According to GGA-PBEsol, the (101̄0) In₈Co surface (P6̄2m) (t_film = 13.5 Å) has a computed band gap of 0.0 eV.
According to TM, the (110) Ti₅CN₄ surface (I4/mmm) (t_film = 6.3 Å) has a computed band gap of 0.0 eV.
According to HSE, Cu₄Hf₃Si₂ (P6̄2m) has a computed band gap of 0.0 eV.
According to GGA-PBEsol, the (101̄0) SnCdYb surface (P6̄2m) (t_film = 12.9 Å) has a computed band gap of 0.0 eV. In experiments on bulk SnCdYb (P-62m), the band gap is 0 eV (a metal, no gap).
At the HSE level, Sn₂Zn₂AsSb₃ (C2) shows a computed band gap of 0.4 eV.
According to HSEsol, the (101) In₄AuRh surface (P4/mmm) (t_film = 7.4 Å) has a computed band gap of 0.0 eV.
At the r²SCAN level, the (110) Zn₄Pd₅Pt₄ surface (I4/m) (t_film = 6.8 Å) shows a computed band gap of 0.0 eV.
At the HSE level, Ba4SnTe3S12 (Pm) shows a computed band gap of 1.7 eV.
According to r²SCAN+D3(BJ), WTaS₄ (Pmmn) has a computed band gap of 0.0 eV.
According to HSE, Li2MnBr2Cl2 (Pmm2) has a computed band gap of 4.6 eV.
At the HSE level, the (10-10) surface of Zr3O (R-3c) (8.1 Å film) shows a computed band gap of 0.0 eV.
According to r²SCAN+rVV10, In₂Al₄N₅As (P1) has a computed band gap of 1.5 eV.